r2SCAN, harmonic gives MgRhIn (P4₂/mmc, #131) (at: M) a r2SCAN wavenumber of the lowest Γ-point optical phonon (negative when imaginary) of 85 cm^-1, a r2SCAN frequency of the highest-lying Γ phonon before the LO-TO correction of 297 cm^-1, a lowest cell-doubling phonon frequency (r2SCAN, negative if imaginary) of 24 cm^-1, a most negative vibrational frequency with the r2SCAN meta-GGA (0 if all frequencies are real) of 0 cm^-1, an upper limit of the r2SCAN phonon spectrum of 306 cm^-1 and a centre of gravity of the r²SCAN vibrational density of states of 165 cm^-1.

r2SCAN, harmonic gives CeCmO4 (P4/mmm) a r2SCAN wavenumber of the lowest Γ-point optical phonon (negative when imaginary) of 125 cm^-1, a r2SCAN frequency of the highest-lying Γ phonon before the LO-TO correction of 570 cm^-1, a lowest cell-doubling phonon frequency (r2SCAN, negative if imaginary) of 67 cm^-1, a most negative vibrational frequency with the r2SCAN meta-GGA (0 if all frequencies are real) of 0 cm^-1, an upper limit of the r2SCAN phonon spectrum of 583 cm^-1 and a centre of gravity of the r²SCAN vibrational density of states of 291 cm^-1.

r2SCAN+rVV10, harmonic gives CdP2 (Pna21) a r2SCAN wavenumber of the lowest Γ-point optical phonon (negative when imaginary) of 56 cm^-1, a r2SCAN frequency of the highest-lying Γ phonon before the LO-TO correction of 467 cm^-1, a lowest cell-doubling phonon frequency (r2SCAN, negative if imaginary) of 39 cm^-1, a most negative vibrational frequency with the r2SCAN meta-GGA (0 if all frequencies are real) of 0 cm^-1, an upper limit of the r2SCAN phonon spectrum of 471 cm^-1 and a centre of gravity of the r²SCAN vibrational density of states of 237 cm^-1. In the lab, CdP2 (P43212) shows a highest zone-centre phonon of 465.7 cm⁻¹ (single crystal, infrared reflectance).

r2SCAN, harmonic predicts that Tl₄(TeO₃)₃ (R3, #146) has a r2SCAN wavenumber of the lowest Γ-point optical phonon (negative when imaginary) of 29 cm^-1, a r2SCAN frequency of the highest-lying Γ phonon before the LO-TO correction of 745 cm^-1, a lowest cell-doubling phonon frequency (r2SCAN, negative if imaginary) of 12 cm^-1 and an upper limit of the r2SCAN phonon spectrum of 767 cm^-1.

r2SCAN+rVV10, harmonic predicts that CsAgSe (Cmcm, #63) (element: Ag) has a r2SCAN wavenumber of the lowest Γ-point optical phonon (negative when imaginary) of 25 cm^-1, a r2SCAN frequency of the highest-lying Γ phonon before the LO-TO correction of 247 cm^-1, a lowest cell-doubling phonon frequency (r2SCAN, negative if imaginary) of 7 cm^-1, a most negative vibrational frequency with the r2SCAN meta-GGA (0 if all frequencies are real) of 0 cm^-1, an upper limit of the r2SCAN phonon spectrum of 255 cm^-1 and a centre of gravity of the r²SCAN vibrational density of states of 92 cm^-1.

r2SCAN, harmonic predicts that MgZn2-type YTc₂ has a r2SCAN wavenumber of the lowest Γ-point optical phonon (negative when imaginary) of 37 cm^-1, a r2SCAN frequency of the highest-lying Γ phonon before the LO-TO correction of 251 cm^-1, a lowest cell-doubling phonon frequency (r2SCAN, negative if imaginary) of -72 cm^-1, a most negative vibrational frequency with the r2SCAN meta-GGA (0 if all frequencies are real) of -72 cm^-1 and an upper limit of the r2SCAN phonon spectrum of 251 cm^-1.

r2SCAN, harmonic predicts that CuBe₂BS₄ (I4̄, #82) has a r2SCAN wavenumber of the lowest Γ-point optical phonon (negative when imaginary) of 152 cm^-1, a r2SCAN frequency of the highest-lying Γ phonon before the LO-TO correction of 674 cm^-1, a lowest cell-doubling phonon frequency (r2SCAN, negative if imaginary) of 105 cm^-1, a most negative vibrational frequency with the r2SCAN meta-GGA (0 if all frequencies are real) of 0 cm^-1, an upper limit of the r2SCAN phonon spectrum of 703 cm^-1 and a centre of gravity of the r²SCAN vibrational density of states of 370 cm^-1.

r2SCAN, harmonic predicts that MgBeSi2N4 (Pmn21) has a r2SCAN wavenumber of the lowest Γ-point optical phonon (negative when imaginary) of 247 cm^-1, a r2SCAN frequency of the highest-lying Γ phonon before the LO-TO correction of 912 cm^-1, a r2SCAN frequency of the softest primitive-cell-doubling mode (negative when imaginary) of 124 cm^-1, a most negative vibrational frequency with the r2SCAN meta-GGA (0 if all frequencies are real) of 0 cm^-1, an upper limit of the r2SCAN phonon spectrum of 1050 cm^-1 and a centre of gravity of the r²SCAN vibrational density of states of 577 cm^-1.

r2SCAN, harmonic predicts that orthorhombic scandium tungstate has a r2SCAN wavenumber of the lowest Γ-point optical phonon (negative when imaginary) of 28 cm^-1, a r2SCAN frequency of the highest-lying Γ phonon before the LO-TO correction of 1031 cm^-1, a lowest cell-doubling phonon frequency (r2SCAN, negative if imaginary) of 17 cm^-1, a most negative vibrational frequency with the r2SCAN meta-GGA (0 if all frequencies are real) of 0 cm^-1, an upper limit of the r2SCAN phonon spectrum of 1031 cm^-1 and a centre of gravity of the r²SCAN vibrational density of states of 384 cm^-1.

r2SCAN+rVV10, harmonic gives MoO₂F (P3₁21, #152) a r2SCAN wavenumber of the lowest Γ-point optical phonon (negative when imaginary) of 132 cm^-1, a r2SCAN frequency of the highest-lying Γ phonon before the LO-TO correction of 827 cm^-1, a lowest cell-doubling phonon frequency (r2SCAN, negative if imaginary) of 32 cm^-1, a most negative vibrational frequency with the r2SCAN meta-GGA (0 if all frequencies are real) of 0 cm^-1, an upper limit of the r2SCAN phonon spectrum of 912 cm^-1 and a centre of gravity of the r²SCAN vibrational density of states of 367 cm^-1.

r2SCAN, harmonic predicts that V₃Co₂SiO (Fd3̄m, #227) has a r2SCAN wavenumber of the lowest Γ-point optical phonon (negative when imaginary) of 154 cm^-1, a r2SCAN frequency of the highest-lying Γ phonon before the LO-TO correction of 524 cm^-1, a lowest cell-doubling phonon frequency (r2SCAN, negative if imaginary) of 111 cm^-1, a most negative vibrational frequency with the r2SCAN meta-GGA (0 if all frequencies are real) of 0 cm^-1, an upper limit of the r2SCAN phonon spectrum of 524 cm^-1 and a centre of gravity of the r²SCAN vibrational density of states of 292 cm^-1.

r2SCAN, harmonic gives Re₃Ni (Pm3̄m, #221) (element: Ni) a r2SCAN wavenumber of the lowest Γ-point optical phonon (negative when imaginary) of 115 cm^-1, a r2SCAN frequency of the highest-lying Γ phonon before the LO-TO correction of 213 cm^-1, a lowest cell-doubling phonon frequency (r2SCAN, negative if imaginary) of 94 cm^-1, a most negative vibrational frequency with the r2SCAN meta-GGA (0 if all frequencies are real) of 0 cm^-1, an upper limit of the r2SCAN phonon spectrum of 233 cm^-1 and a centre of gravity of the r²SCAN vibrational density of states of 155 cm^-1.

r2SCAN, harmonic predicts that NaTl₂BiF₆ (P2₁/c, #14) (element: F) has a r2SCAN wavenumber of the lowest Γ-point optical phonon (negative when imaginary) of -41 cm^-1, a r2SCAN frequency of the highest-lying Γ phonon before the LO-TO correction of 447 cm^-1, a lowest cell-doubling phonon frequency (r2SCAN, negative if imaginary) of -59 cm^-1, a most negative vibrational frequency with the r2SCAN meta-GGA (0 if all frequencies are real) of -59 cm^-1 and an upper limit of the r2SCAN phonon spectrum of 447 cm^-1.

r2SCAN, harmonic predicts that Zn₂GaO₂N (P6₃mc, #186) has a r2SCAN wavenumber of the lowest Γ-point optical phonon (negative when imaginary) of 50 cm^-1, a r2SCAN frequency of the highest-lying Γ phonon before the LO-TO correction of 627 cm^-1, a lowest cell-doubling phonon frequency (r2SCAN, negative if imaginary) of 30 cm^-1, a most negative vibrational frequency with the r2SCAN meta-GGA (0 if all frequencies are real) of 0 cm^-1, an upper limit of the r2SCAN phonon spectrum of 711 cm^-1 and a centre of gravity of the r²SCAN vibrational density of states of 352 cm^-1.

harmonic phonons (r2SCAN, with PBEsol+U's Born charges) predicts that Li₄Ni₃Ti₂O₉ (C2/m, #12) has a r2SCAN wavenumber of the lowest Γ-point optical phonon (negative when imaginary) of 123 cm^-1, a r2SCAN frequency of the highest-lying Γ phonon before the LO-TO correction of 681 cm^-1, a lowest cell-doubling phonon frequency (r2SCAN, negative if imaginary) of 83 cm^-1, a most negative vibrational frequency with the r2SCAN meta-GGA (0 if all frequencies are real) of 0 cm^-1, an upper limit of the r2SCAN phonon spectrum of 754 cm^-1 and a centre of gravity of the r²SCAN vibrational density of states of 367 cm^-1.

r2SCAN+rVV10, harmonic gives AgScS₂ (P3m1, #156) (element: Ag) a r2SCAN wavenumber of the lowest Γ-point optical phonon (negative when imaginary) of 49 cm^-1, a r2SCAN frequency of the highest-lying Γ phonon before the LO-TO correction of 364 cm^-1, a lowest cell-doubling phonon frequency (r2SCAN, negative if imaginary) of 15 cm^-1, a most negative vibrational frequency with the r2SCAN meta-GGA (0 if all frequencies are real) of 0 cm^-1, an upper limit of the r2SCAN phonon spectrum of 394 cm^-1 and a centre of gravity of the r²SCAN vibrational density of states of 186 cm^-1.

r2SCAN, harmonic predicts that IrOs2Te6 (Pnma) (element: Te) has a r2SCAN wavenumber of the lowest Γ-point optical phonon (negative when imaginary) of 21 cm^-1, a r2SCAN frequency of the highest-lying Γ phonon before the LO-TO correction of 222 cm^-1, a lowest cell-doubling phonon frequency (r2SCAN, negative if imaginary) of 12 cm^-1, a most negative vibrational frequency with the r2SCAN meta-GGA (0 if all frequencies are real) of 0 cm^-1, an upper limit of the r2SCAN phonon spectrum of 222 cm^-1 and a centre of gravity of the r²SCAN vibrational density of states of 149 cm^-1.

r2SCAN, harmonic predicts that monazite-type anhydrous calcium sulfate has a r2SCAN wavenumber of the lowest Γ-point optical phonon (negative when imaginary) of 56 cm^-1, a r2SCAN frequency of the highest-lying Γ phonon before the LO-TO correction of 1190 cm^-1, a lowest cell-doubling phonon frequency (r2SCAN, negative if imaginary) of 27 cm^-1, a most negative vibrational frequency with the r2SCAN meta-GGA (0 if all frequencies are real) of 0 cm^-1, an upper limit of the r2SCAN phonon spectrum of 1236 cm^-1 and a centre of gravity of the r²SCAN vibrational density of states of 482 cm^-1. When CaSO4 (Cmcm) is measured, the highest zone-centre phonon is 1160 cm⁻¹ (Raman).

r2SCAN+rVV10, harmonic gives Na2SnGeBr6 (R3) a r2SCAN wavenumber of the lowest Γ-point optical phonon (negative when imaginary) of 27 cm^-1, a r2SCAN frequency of the highest-lying Γ phonon before the LO-TO correction of 201 cm^-1, a lowest cell-doubling phonon frequency (r2SCAN, negative if imaginary) of 12 cm^-1, a most negative vibrational frequency with the r2SCAN meta-GGA (0 if all frequencies are real) of 0 cm^-1, an upper limit of the r2SCAN phonon spectrum of 214 cm^-1 and a centre of gravity of the r²SCAN vibrational density of states of 101 cm^-1.

r2SCAN+rVV10, harmonic gives In2Ta4MoSe10 (P-3m1) a r2SCAN wavenumber of the lowest Γ-point optical phonon (negative when imaginary) of -18 cm^-1, a r2SCAN frequency of the highest-lying Γ phonon before the LO-TO correction of 280 cm^-1, a lowest cell-doubling phonon frequency (r2SCAN, negative if imaginary) of -287 cm^-1, a largest imaginary phonon frequency from dispersion-corrected r2SCAN (given as negative, 0 if none) of -287 cm^-1 and an upper limit of the r2SCAN phonon spectrum of 280 cm^-1.

r2SCAN, harmonic gives Ba3Ga2Ge4 (P31m) a r2SCAN wavenumber of the lowest Γ-point optical phonon (negative when imaginary) of 62 cm^-1, a r2SCAN frequency of the highest-lying Γ phonon before the LO-TO correction of 228 cm^-1, a lowest cell-doubling phonon frequency (r2SCAN, negative if imaginary) of 37 cm^-1, a most negative vibrational frequency with the r2SCAN meta-GGA (0 if all frequencies are real) of 0 cm^-1, an upper limit of the r2SCAN phonon spectrum of 231 cm^-1 and a centre of gravity of the r²SCAN vibrational density of states of 118 cm^-1.

r2SCAN, harmonic predicts that Ca₃MgNi₈O₁₆ (Pm, #6) has a r2SCAN wavenumber of the lowest Γ-point optical phonon (negative when imaginary) of 44 cm^-1, a r2SCAN frequency of the highest-lying Γ phonon before the LO-TO correction of 612 cm^-1, a lowest cell-doubling phonon frequency (r2SCAN, negative if imaginary) of 22 cm^-1, a most negative vibrational frequency with the r2SCAN meta-GGA (0 if all frequencies are real) of -198 cm^-1 and an upper limit of the r2SCAN phonon spectrum of 612 cm^-1.

r2SCAN+rVV10, harmonic gives TmTe (thulium(II) telluride) (Fm3̄m, #225) (element: Te) a r2SCAN wavenumber of the lowest Γ-point optical phonon (negative when imaginary) of 153 cm^-1, a r2SCAN frequency of the highest-lying Γ phonon before the LO-TO correction of 153 cm^-1, a lowest cell-doubling phonon frequency (r2SCAN, negative if imaginary) of -21 cm^-1, a most negative vibrational frequency with the r2SCAN meta-GGA (0 if all frequencies are real) of -21 cm^-1 and an upper limit of the r2SCAN phonon spectrum of 158 cm^-1. Experiment gives TmTe (Fm-3m) a zone-centre TO phonon of 115 cm⁻¹ (IR reflectivity).

r2SCAN, harmonic predicts that RbNiN₂ (P4/mmm, #123) has a r2SCAN wavenumber of the lowest Γ-point optical phonon (negative when imaginary) of 58 cm^-1, a r2SCAN frequency of the highest-lying Γ phonon before the LO-TO correction of 1793 cm^-1, a lowest cell-doubling phonon frequency (r2SCAN, negative if imaginary) of 32 cm^-1, a most negative vibrational frequency with the r2SCAN meta-GGA (0 if all frequencies are real) of 0 cm^-1, an upper limit of the r2SCAN phonon spectrum of 1793 cm^-1 and a centre of gravity of the r²SCAN vibrational density of states of 372 cm^-1.

harmonic phonons (r2SCAN, with PBEsol+U's Born charges) gives NiAs-type vanadium monotelluride (P6₃/mmc, #194) a r2SCAN wavenumber of the lowest Γ-point optical phonon (negative when imaginary) of 134 cm^-1, a r2SCAN frequency of the highest-lying Γ phonon before the LO-TO correction of 211 cm^-1, a lowest cell-doubling phonon frequency (r2SCAN, negative if imaginary) of 82 cm^-1, a most negative vibrational frequency with the r2SCAN meta-GGA (0 if all frequencies are real) of 0 cm^-1, an upper limit of the r2SCAN phonon spectrum of 224 cm^-1 and a centre of gravity of the r²SCAN vibrational density of states of 150 cm^-1.

r2SCAN, harmonic gives Be₁₀O₇N₂ (P3m1, #156) a r2SCAN wavenumber of the lowest Γ-point optical phonon (negative when imaginary) of 111 cm^-1, a r2SCAN frequency of the highest-lying Γ phonon before the LO-TO correction of 1128 cm^-1, a lowest cell-doubling phonon frequency (r2SCAN, negative if imaginary) of 57 cm^-1, a most negative vibrational frequency with the r2SCAN meta-GGA (0 if all frequencies are real) of 0 cm^-1, an upper limit of the r2SCAN phonon spectrum of 1249 cm^-1 and a centre of gravity of the r²SCAN vibrational density of states of 630 cm^-1.

r2SCAN, harmonic predicts that Zr4RhN2 (I4/mmm) has a r2SCAN wavenumber of the lowest Γ-point optical phonon (negative when imaginary) of 75 cm^-1, a r2SCAN frequency of the highest-lying Γ phonon before the LO-TO correction of 479 cm^-1, a lowest cell-doubling phonon frequency (r2SCAN, negative if imaginary) of 41 cm^-1, a most negative vibrational frequency with the r2SCAN meta-GGA (0 if all frequencies are real) of 0 cm^-1, an upper limit of the r2SCAN phonon spectrum of 517 cm^-1 and a centre of gravity of the r²SCAN vibrational density of states of 248 cm^-1.

r2SCAN, harmonic predicts that CaMg₂H₆ (P3̄1m, #162) has a r2SCAN wavenumber of the lowest Γ-point optical phonon (negative when imaginary) of 168 cm^-1, a r2SCAN frequency of the highest-lying Γ phonon before the LO-TO correction of 1367 cm^-1, a lowest cell-doubling phonon frequency (r2SCAN, negative if imaginary) of 25 cm^-1, a most negative vibrational frequency with the r2SCAN meta-GGA (0 if all frequencies are real) of 0 cm^-1, an upper limit of the r2SCAN phonon spectrum of 1367 cm^-1 and a centre of gravity of the r²SCAN vibrational density of states of 714 cm^-1.

r2SCAN, harmonic gives B2 sodium fluoride a r2SCAN wavenumber of the lowest Γ-point optical phonon (negative when imaginary) of 189 cm^-1, a r2SCAN frequency of the highest-lying Γ phonon before the LO-TO correction of 189 cm^-1, a lowest cell-doubling phonon frequency (r2SCAN, negative if imaginary) of 62 cm^-1, a most negative vibrational frequency with the r2SCAN meta-GGA (0 if all frequencies are real) of 0 cm^-1, an upper limit of the r2SCAN phonon spectrum of 398 cm^-1 and a centre of gravity of the r²SCAN vibrational density of states of 210 cm^-1. In the lab, NaF (Fm-3m) shows a highest zone-centre phonon of 250.5 cm⁻¹.

r2SCAN+rVV10, harmonic predicts that InSBr (indium thiobromide) (Pbca, #61) (remark: relaxed again to a c axis 18% shorter than its try's) has a r2SCAN wavenumber of the lowest Γ-point optical phonon (negative when imaginary) of 21 cm^-1, a r2SCAN frequency of the highest-lying Γ phonon before the LO-TO correction of 327 cm^-1, a lowest cell-doubling phonon frequency (r2SCAN, negative if imaginary) of 13 cm^-1, a most negative vibrational frequency with the r2SCAN meta-GGA (0 if all frequencies are real) of 0 cm^-1, an upper limit of the r2SCAN phonon spectrum of 330 cm^-1 and a centre of gravity of the r²SCAN vibrational density of states of 158 cm^-1.

r2SCAN, harmonic predicts that C40 TaSi2 (P6222) has a r2SCAN wavenumber of the lowest Γ-point optical phonon (negative when imaginary) of 112 cm^-1, a r2SCAN frequency of the highest-lying Γ phonon before the LO-TO correction of 412 cm^-1, a lowest cell-doubling phonon frequency (r2SCAN, negative if imaginary) of 83 cm^-1, a most negative vibrational frequency with the r2SCAN meta-GGA (0 if all frequencies are real) of 0 cm^-1, an upper limit of the r2SCAN phonon spectrum of 417 cm^-1 and a centre of gravity of the r²SCAN vibrational density of states of 261 cm^-1.

r2SCAN, harmonic predicts that PtZrO₄ (Cmmm, #65) has a r2SCAN wavenumber of the lowest Γ-point optical phonon (negative when imaginary) of 117 cm^-1, a r2SCAN frequency of the highest-lying Γ phonon before the LO-TO correction of 783 cm^-1, a lowest cell-doubling phonon frequency (r2SCAN, negative if imaginary) of -91 cm^-1, a most negative vibrational frequency with the r2SCAN meta-GGA (0 if all frequencies are real) of -91 cm^-1 and an upper limit of the r2SCAN phonon spectrum of 799 cm^-1.